Simulation summary

## Mg2PI (space group R3m)
SevenNet-l3i5 (machine-learned potential) results
Hill shear modulus: 11.60 GPa
E_Hill: 30.22 GPa
single-crystal elastic constant C11: 59.66 GPa
single-crystal elastic constant C12: 28.74 GPa
single-crystal elastic constant C13: 9.26 GPa
single-crystal elastic constant C33: 33.55 GPa

## PtO2, sheet, two layers, parallel, O over a deeper O
HSE06@PBE results
ionisation energy: 8.11 eV

## Y2Au2SnGe (space group P3m1, #156), 2 + 2 superlattice
PET-OMat-S (machine-learned potential) results
cell volume per atom: 22.6 Å³ per atom

## InSe, sheet, two layers, turned 180°, Se over a hollow
PBE+D3(BJ) results
CBM depth below vacuum: 4.62 eV

## MnCoSi (space group P6_3/mmc, #194)
PBEsol results
cell volume per atom: 10.9 Å³ per atom
lab value: MnCoSi (Pnma): volume 12.34 Å³/atom (diffraction)

## HfZrSe2Te2 (space group Cm, #8), 1 + 1 superlattice
r2SCAN+D3(BJ)-ATM results
remark: doubtful: it includes the strain energy of another functional's geometry
formation enthalpy: -1.28 eV per atom

## gallium selenide (GaSe), free-standing 2D crystal, two layers, turned 180°, Se over a hollow
PBE+D3(BJ) results
ionisation energy: 5.43 eV

## Pt3Se4Te2, free-standing 2D crystal
r2SCAN results
remark: doubtful
DOS near EF (about ±0.2 eV): 0.211 states/eV per atom